Computed values

AuFeOTe (Cmme), -0.75% biaxial strain in the (001) plane by DFT-PBE → net magnetic moment μ 0.00 Bohr magnetons per atom
BiSb3S2Te4 (R3m) by PBE+D3(BJ) → V/N 29.1 Å3/atom
cubic perovskite RbZnF3 (Pm-3m), +2% biaxial strain in the (110) plane, other dimensions held by PBE+D3 → strain energy Es 5.465 meV atom⁻¹, mean in-plane normal stress in the tension-positive convention 2.835 GPa
tin carbide (SnC) (P6_3mc) by HSE06@PBE → calculated energy gap 1.59 eV
NbMoSe4, atomically thin sheet by DFT-PBE → electronic density of states near the Fermi level (within about 0.2 eV) 0.663 states/eV per atom
wurtzite InN (P63mc), -3% biaxial strain in the (10-10) plane by AM05 → strain energy Es 17.56 meV atom⁻¹, mean in-plane normal stress in the tension-positive convention -5.970 GPa
CuZr (Cm), +2.4% uniaxial strain along [100] by DFT-r2SCAN → calculated energy gap 0.00 eV
HfZrN2 (P4/mmm), +0.8% biaxial strain in the (001) plane by DFT (LDA) → electronic density of states near the Fermi level (within about 0.2 eV) 0.312 states/eV per atom, mean Fermi speed 10.04 10⁵ m/s
Si5Ge7 (C2) by DFT-r2SCAN → mean distance between the silicon site and the 4 closest atoms 2.415 angstrom
L12 Pt3In, +1.6% biaxial strain in the (111) plane, other dimensions held by DFT (LDA) → DOS at the Fermi level 0.821 states/eV per atom, mean Fermi speed 3.806 10⁵ m/s, strain energy Es 13.05 meV atom⁻¹, mean in-plane normal stress in the tension-positive convention 7.934 GPa
L12 MnNi3, -2.25% biaxial strain in the (001) plane, other dimensions held by SevenNet-l3i5 (machine-learned potential) → strain energy Es 14.12 meV atom⁻¹, mean in-plane normal stress in the tension-positive convention -9.190 GPa
CrVO3 (R3c) by DFT-PBE → V/N 9.8 Å3/atom
zinc germanium nitride (ZnGeN2) (P3m1), +2.4% uniaxial strain along [11-20] by B3LYP (remark: doubtful: the step to a band edge, which was taken from another method's bands, may not hold here) → calculated Eg^dir 0.546 eV; vs measured: unstrained ZnGeN2 (orthorhombic, Pna21): band gap 3.3 eV (direct)
In2GaAlO6 (P-6m2), -0.5% biaxial strain in the (0001) plane by DFT-PBEsol → V/N 11.2 Å3/atom
Hf2Ti3N5 (Immm), +0.8% biaxial strain in the (001) plane by CHGNet 0.3.0 (machine-learned potential) → strain energy Es 1.077 meV atom⁻¹, mean in-plane normal stress in the tension-positive convention 1.997 GPa
BaPdF4 (I4/mcm), -1.5% biaxial strain in the (110) plane by DFT-PBE → V/N 17.8 Å3/atom
Al2Cu (P-3m1), +2.4% biaxial strain in the (0001) plane by DFT-PBE (remark: doubtful) → mean Fermi speed 9.772 10⁵ m/s, strain energy Es 9.271 meV atom⁻¹
GeSb2SeTe3, atomically thin sheet, +2% uniaxial strain along a shortest lattice vector by r2SCAN+rVV10 (remark: doubtful) → IP 6.04 eV
Li3YBr6 (Fm-3m) by HSE06@PBE → calculated Eg^dir 3.991 eV
indium(III) chloride (InCl3), atomically thin sheet by PET-OMat-S (machine-learned potential) → formation energy from the elements -1.32 eV per atom
MgCdSSe (R3m), +2.25% uniaxial strain along [11-20] by HSE06@PBE → calculated Eg^dir 2.525 eV
MoCd3 (Pm-3m) by DFT-PBE → elastic tensor component C44 64.72 GPa, VRH Poisson's ratio 0.306, longitudinal sound velocity vl (polycrystalline) 4.194 km s⁻¹, S-wave velocity of the polycrystalline material 2.218 km s⁻¹, Debye characteristic temperature from elastic data 275.7 K
AlBAs2 (P-6m2) by PBE+D3(BJ) → compression modulus 44 GPa
BaMgMoWO8 (I-4) by PET-OMAD-S (machine-learned potential) → lowest q = 0 optical phonon frequency ν_opt (minus sign if imaginary) -129.6 1/cm
RhCu2Al6 (C2/m), +1% uniaxial strain along [100] by DFT-PBE → maximum distance from Al to its first-shell neighbors 3.055 angstrom, ⟨ε⊥⟩ -0.291 %
SiGe (P-6m2), +2.4% biaxial strain in the (10-10) plane by DFT-PBE (remark: without LO-TO splitting) → ω_max(Γ) 457 1/cm; vs measured: Si0.5Ge0.5 (diamond-type random alloy, Fd-3m): highest zone-centre phonon 490 cm⁻¹ (film, 300 K, Raman scattering)
MgZn2S3 (Imm2) by DFT (LDA) → calculated energy gap 2.47 eV
Au3CuSn4 (P2/m) by DFT-PBE → V/N 22.7 Å3/atom
Ca2InCrO5 (Ima2) by PBE+U → max. atomic spin moment ms 2.940 Bohr magnetons
Hf3NbFe8 (P3m1), spins ferromagnetic by DFT-PBE → V/N 14.0 Å3/atom
Ti4CdAlC2 (P-6m2) by DFT-PBEsol (remark: doubtful: it includes the strain energy of another functional's geometry) → formation energy from the elements -0.67 eV per atom
WMoS3Te (P3m1), +1.6% biaxial strain in the (0001) plane by PBE+D3(BJ) → unit-cell edge length a 3.284 angstrom, c-axis lattice parameter 24.95 angstrom, crystal density 7.175 g/cm3, average nearest-neighbor distance ⟨dNN⟩ 2.473 angstrom, shortest center-to-vertex distance in the S coordination polyhedron 2.411 angstrom, maximum distance from S to its first-shell neighbors 2.437 angstrom